rutile iron(II) fluoride (P42/mnm) was studied in mBJ, where its calculated band-gap energy equals 3.2 eV. BaCaTi2O6 (Fm-3m) (+1% biaxial strain in the (110) plane) was studied in PBEsol, where its volumetric mass density equals 5.058 g/cm^3, its average nearest-neighbour interatomic distance equals 2.120 Å, its minimum first-shell coordination distance d_min of Ca equals 2.747 Å, its maximum distance from Ca to its first-shell neighbors equals 2.792 Å and its ε⊥ (normal to the (110) plane) equals -0.632 %. Within LAK, Zr3HfN4 (C2/m) is found to have a D(E) averaged from about 0.2 eV below to about 0.2 eV above EF of 0.310 states/eV per atom. Within MACE-MPA-0 (machine-learned potential), InAl3S6 (Cm) is found to have a bulk modulus B of 71 GPa. Within PBE, SnGeO2 (Cmc21) is found to have a calculated band-gap energy of 1.5 eV. A two-dimensional (2D) nanosheet of FeNiPBr (-1.6% uniaxial strain in its plane, at right angles to a shortest lattice vector) was studied in PET-OMat-S (machine-learned potential), where its strain-induced change in total energy equals 0.782 meV per atom and its uniaxial membrane stress (negative in compression) equals -0.465 N/m. NiHf3Si4 (Pm) was studied in PW91+SOC, where its D(E) averaged from about 0.2 eV below to about 0.2 eV above EF equals 0.463 states/eV per atom. NaTiSSe (Pmm2) (+3% biaxial strain in the (001) plane) was studied in HSE06, where its net spin moment equals 0.2 μB per atom. P-gold(I) bromide (+1% uniaxial strain along [100]) was studied in PBE+D3(BJ), where its cell length c equals 12.30 Å, its volumetric mass density equals 8.409 g/cm^3, its average nearest-neighbour interatomic distance equals 2.483 Å, its minimum first-shell coordination distance d_min of Br equals 2.483 Å, its maximum distance from Br to its first-shell neighbors equals 2.483 Å and its average strain perpendicular to the loading direction equals -0.404 %. In the lab, unstrained AuBr (P42/ncm) shows a = 4.296, c = 12.146 Å (diffraction). In the lab, unstrained AuBr (phase not stated) shows a density of 7.9 g/cm³. Within BLYP, PtIrGeSi (Pm) (-3% biaxial strain in the (001) plane) is found to have a D(E) averaged from about 0.2 eV below to about 0.2 eV above EF of 0.159 states/eV per atom. Re2ZrHfSi2 (Amm2) was studied in PET-OMAD-S (machine-learned potential), where its min. optical phonon freq. at Γ (imag. as negative) equals 83.59 cm⁻¹. Within PW91, Ta3Ni3GeSi2 (P-62m) (at 12 GPa) is found to have a calculated band-gap energy of 0.0 eV. Within LDA, SnGe (P63mc) (+1.2% uniaxial strain along [0001]) is found to have a calculated band-gap energy of 0.0 eV. MoReS3Se (P3m1) was studied in optB88-vdW, where its D(E) averaged from about 0.2 eV below to about 0.2 eV above EF equals 0.507 states/eV per atom. Within r2SCAN, HfVO4 (P-4m2) is found to have a largest single-site spin moment (m_max) of 1.093 μ_B. Within HSE06@PBE, 3R-molybdenum diselenide is found to have a calculated band-gap energy of 1.2 eV. Experiment gives MoSe2 (R3m) an optical gap of 1.54 eV (nanostructure, 1 layer, photoluminescence). ZnCdS2 (P3m1) was studied in LDA, where its average electron effective mass equals 0.14 mₑ. A two-dimensional (2D) nanosheet of MoPtSe4 was studied in HSE06, where its calculated band-gap energy equals 0.0 eV. Within r²SCAN+rVV10, NbTaS2Se2 (P3m1) is found to have a D(E) averaged from about 0.2 eV below to about 0.2 eV above EF of 0.814 states/eV per atom. Lu (P63/mmc) (+3% biaxial strain in the (0001) plane) was studied in r2SCAN, where its a equals 3.613 Å, its cell length c equals 5.404 Å, its volumetric mass density equals 9.511 g/cm^3, its average nearest-neighbour interatomic distance equals 3.414 Å, its minimum first-shell coordination distance d_min of Lu equals 3.414 Å and its maximum distance from Lu to its first-shell neighbors equals 3.613 Å. In the lab, unstrained Lu (hcp, P63/mmc) shows a = 3.51, c = 5.55 Å (298 K) and a density of 9.849 g/cm³ (298 K). SnGeSSe (Pm) (+1.5% biaxial strain in the (001) plane) was studied in rVV10, where its hole effective mass (harmonic mean over directions) equals 0.375 mₑ, its strain-induced change in total energy equals 2.555 meV per atom and its direction-averaged in-plane stress σip (positive for tension) equals 1.044 GPa. Cr3Si (Pm-3n) (-3.6% biaxial strain in the (111) plane) was studied in PBE, where its D(E) averaged from about 0.2 eV below to about 0.2 eV above EF equals 0.681 states/eV per atom, its strain-induced change in total energy equals 51.18 meV per atom and its direction-averaged in-plane stress σip (positive for tension) equals -20.09 GPa. HfZrTi2O8 (C222) (+0.8% uniaxial strain along [001]) was studied in PBEsol, where its a equals 5.469 Å, its lattice constant b equals 10.06 Å, its cell length c equals 5.536 Å, its volumetric mass density equals 5.383 g/cm^3, its average nearest-neighbour interatomic distance equals 1.979 Å and its minimum first-shell coordination distance d_min of Zr equals 2.029 Å. Within PET-OMat-S (machine-learned potential), Sn2GeSi (P-4m2) (-1.5% biaxial strain in the (001) plane) (remark: without LO-TO splitting) is found to have a top zone-centre optical mode of 329 cm⁻¹. Within revPBE, PdFe (R-3m) is found to have a net spin moment of 1.6 μB per atom. Experimentally, Fe0.5Pd0.5 (alloy, Fm-3m) has a saturation moment per atom of 1.586 μB. PZT 50/50 (Pmm2) was studied in MACE-MPA-0 (machine-learned potential) (remark: doubtful: it relaxed to a cell whose proportions differ from the given one's by over 8%), where its mean atomic volume equals 15 Å^3/atom. Within PBE, NiHfGeSi (Pm) is found to have an a of 6.128 Å, a lattice constant b of 3.068 Å, a cell length c of 6.738 Å, a volumetric mass density of 8.859 g/cm^3, an average nearest-neighbour interatomic distance of 2.469 Å and a β (conventional cell) of 90.44 deg. SnIn (Fd-3m) was studied in vdW-DF2, where its heat of formation equals 0.1 eV/atom. TiAl2BaO6 (R32) was studied in PBE, where its mean atomic volume equals 11 Å^3/atom. zinc nitride fluoride (P-4m2) (at 5 GPa) was studied in PBEsol, where its D(E) averaged from about 0.2 eV below to about 0.2 eV above EF equals 0.110 states/eV per atom. AuPt3 (Pm-3m) was studied in r2SCAN, where its D(E) averaged from about 0.2 eV below to about 0.2 eV above EF equals 0.935 states/eV per atom and its average vF equals 4.389 10⁵ m/s. wurtzite cadmium selenide (+3% uniaxial strain along [11-20]) was studied in Stillinger-Weber (force field), where its strain-induced change in total energy equals 6.053 meV per atom and its uniaxial stress (+ tensile, − compressive) equals 2.317 GPa.